DFT results

C14 Al2Hf (No. 194) by rVV10 => cell parameter a 5.252 angstrom, unit-cell parameter c 8.703 angstrom [experiment: a = 5.241, c = 8.674 Å (powder X-ray diffraction)]
Ba3Se7Th (No. 44) by optB86b-vdW => cell parameter a 5.811 angstrom, lattice parameter b 12.446 angstrom, unit-cell parameter c 9.508 angstrom
tetragonal KN3 (I4/mcm) by PBE0 => cell parameter a 6.156 angstrom, unit-cell parameter c 7.172 angstrom [experiment: a = 6.106, c = 7.07 Å]
cubic nickel diselenide by r2SCAN0 => cell parameter a 6.113 angstrom [experiment: a = 5.973 Å (C2)]
filled skutterudite CeRu4Sb12 by DFT-LDA => cell parameter a 9.189 angstrom [experiment: a = 9.266 Å (X-ray diffraction)]
Cu12S13Sb4 (No. 217) by r2SCAN meta-GGA => cell parameter a 10.306 angstrom [experiment: a = 10.327 Å (tetrahedrite, 298 K, X-ray diffraction)]
andradite garnet Ca3Fe2O12Si3 by AM05 => cell parameter a 12.072 angstrom [experiment: a = 12.091 Å (andradite (garnet))]
thallium bismuth sulfide (No. 166) by vdW-DF3-opt2 => cell parameter a 4.118 angstrom, unit-cell parameter c 21.976 angstrom [experiment: a = 4.104, c = 21.93 Å (X-ray diffraction)]
orthorhombic germanium selenide by vdW-DF3-opt2 => cell parameter a 10.939 angstrom, lattice parameter b 3.882 angstrom, unit-cell parameter c 4.381 angstrom [experiment: a = 10.84 Å (orthorhombic layered alpha phase, powder, Pnma setting, X-ray diffraction reference card, on the paper's own axes)]
HgCl (I4/mmm) by rev-vdW-DF2 => cell parameter a 4.496 angstrom, unit-cell parameter c 11.026 angstrom [experiment: a = 4.47, c = 10.91 Å (D3_1 type)]
neodymium zirconate (No. 227) by MS2 => cell parameter a 10.669 angstrom [experiment: a = 10.67 Å (pyrochlore)]
alpha-potassium bifluoride by HSE06 hybrid DFT => cell parameter a 5.684 angstrom, unit-cell parameter c 6.840 angstrom [experiment: a = 5.681, c = 6.824 Å (tetragonal)]
antiferroelectric orthorhombic sodium niobate (No. 57) by r2SCAN meta-GGA => cell parameter a 5.499 angstrom, lattice parameter b 5.577 angstrom, unit-cell parameter c 15.440 angstrom [experiment: a = 3.898 Å (perovskite, on the paper's own axes)]
α-Cs3Sb2Cl9 (P321) by GGA-PBE => cell parameter a 7.858 angstrom, unit-cell parameter c 9.488 angstrom [experiment: a = 7.633, c = 9.345 Å (diffraction)]
LaP12Ru4 (No. 204) by BEEF-vdW => cell parameter a 8.120 angstrom [experiment: a = 8.06 Å (filled skutterudite, high-pressure synthesis)]
PbFCl-type lanthanum oxychloride by rev-vdW-DF2 => cell parameter a 4.098 angstrom, unit-cell parameter c 6.902 angstrom [experiment: a = 4.113, c = 6.871 Å (PbFCl type, X-ray diffraction)]